DFT results

altaite (PbTe) | WC | average volume per atom: 33 Å³ per atom [measured: volume = 33.60 Å³/atom (diffraction)]
PtAl(101) surface [P4/mmm], 12.8 Å film | LDA (remark: doubtful: it includes the strain energy of another functional's geometry) | surface energy γ: 1.5 J/m²
GeSiCSn [P3m1], neutral Sn interstitial, 36-atom cell, from the pure elements | GGA-PBE | E_form: 4.4 eV
In₅Al₂N₇ [C2], neutral vacancy on the In sublattice (site 1 of 3), 28-atom cell | GGA-PBEsol | calculated HOMO-LUMO energy gap ΔEHL: 0.031 eV
BiAsN₂F₂ [C2/c], two-dimensional (2D) nanosheet, 1 layer | GLLB-SC | calculated minimum direct band gap: 4.081 eV
ReFeAs [P-62m] | r²SCAN | DOS within ~0.4 eV of EF: 0.655 states/eV per atom | spin polarization near the Fermi level: -6.57 % | maximum site-projected spin moment: 1.299 Bohr magnetons
InVO₄ [I4₁/a] | GGA-PBE (remark: doubtful: it includes the strain energy of another functional's geometry) | heat of formation: -1.9 eV atom⁻¹
Al₂TeSe, substitutional Sb impurity at the Se site in a sheet, 1 in 9 | GGA-PBEsol | unit-cell parameter a: 3.931 Å | distance between the outermost atomic planes: 5.050 Å | avg. dopant–NN distance (3 neighbors): 2.638 Å | areal strain based on area per atom: 1.766 %
BaSrCuO₂Br(112̄0) surface [R3m], 8.2 Å film | PBEsol+D3(BJ) | IP: 3.0 eV
chalcopyrite CuAlS₂(110) surface, 9.4 Å film | LDA (remark: doubtful: it includes the strain energy of another functional's geometry) | surface energy γ: 0.7 J/m²
HfSnS₄ [P3m1], substitutional P impurity at the S site (site 3 of 4), 1 in 16 | r²SCAN+D3(BJ) | substitutional energy: 3.1 eV
IrAl₃(111) surface [Pm3̄m], 13.3 Å film | revPBE (remark: doubtful: it includes the strain energy of another functional's geometry) | surface energy γ: 0.8 J/m²